GeSe$_2$ (Fdd2), Re$_\text{Ge}$ defect (site 1 of 2), 1 in every 12 substituted / r2SCAN+rVV10 (remark: doubtful: it includes the strain energy of another functional's geometry) / substitutional energy: 1.3 eV
CaZrV$_2$O$_8$ (I-4m2), W$_\text{V}$ defect (site 1 of 2), 1 in every 6 substituted / r2SCAN+rVV10 (remark: doubtful: it includes the strain energy of another functional's geometry) / substitutional energy: 2.4 eV
L12 Ni$_3$Fe (311) surface (Pm-3m), 4.2-Å-thick slab / PBEsol+SOC / WF: 4.8 eV
Sc$_4$Pt$_2$AuAg (11-20) surface (R-3m), 4.7-Å-thick slab / DFT (LDA) / mean density of states in a window of roughly ±0.2 eV centred on E$_F$: 0.848 states/eV per atom
La$_3$BiO$_7$ (Cmcm), Ba$_\text{La}$ defect (7-fold site), 1 in every 12 substituted / hybrid DFT (HSE06) / computed largest E$_g$ near the Fermi energy: 1.813 eV / computed highest occupied to lowest unoccupied eigenvalue gap: 1.813 eV / net spin magnetic moment per cell: 1 μ_B / highest spin moment of any atom: 0.854 μ_B
ZrGe$_3$ (001) surface (Cmcm), 7.6-Å-thick slab / DFT (LDA) / WF: 4.4 eV
Ga$_4$Te$_2$SeS, Va$_\text{Ga}^{×}$ defect (site 6 of 8) in a sheet, pure-element reservoirs, 32-atom supercell / DFT (r2SCAN) / defect formation enthalpy ΔH$_f$: 2.2 eV
Cs$_3$BAs$_2$ (C2/c) / DFT (r2SCAN) / enthalpy of formation: -0.6 eV/atom
Cs2KIrH6 (Fm-3m) / hybrid DFT (HSE06) / computed largest E$_g$ near the Fermi energy: 3.959 eV / computed highest occupied to lowest unoccupied eigenvalue gap: 3.959 eV
Mg$_2$IrAl$_3$ (10-10) surface (P6$_3$/mmc), 13.6-Å-thick slab / r2SCAN+D3(BJ)-ATM / WF: 3.8 eV
Hg3SSe2 (Cm) / DFT (r2SCAN) / length of lattice vector a: 7.459 Å / lattice parameter b: 12.93 Å / length of lattice vector c: 7.057 Å
RbNaMg$_2$Bi$_2$ (P4mm) / DFT (r2SCAN) / mean atomic volume: 34 Å³ per atom
Zn$_2$BiVO$_6$ (P-1), Ti$_\text{Bi}$ defect, 1 in every 4 substituted / hybrid DFT (HSE06) / substitutional energy: -3.9 eV
hexagonal W$_2$N$_3$, S$_\text{N}$ defect (3-fold site), 1 in every 24 substituted / hybrid DFT (HSE06) / mean density of states in a window of roughly ±0.4 eV centred on E$_F$: 0.236 states/eV per atom
cubic rubidium hexaiodopalladate(IV) / DFT (PBEsol) / mean atomic volume: 37 Å³ per atom; vs experiment: volume 38.87 Å³/atom (diffraction)
Hf$_3$Zr$_3$IrSb$_2$ (P31m) / HISS / mean density of states in a window of roughly ±0.4 eV centred on E$_F$: 0.475 states/eV per atom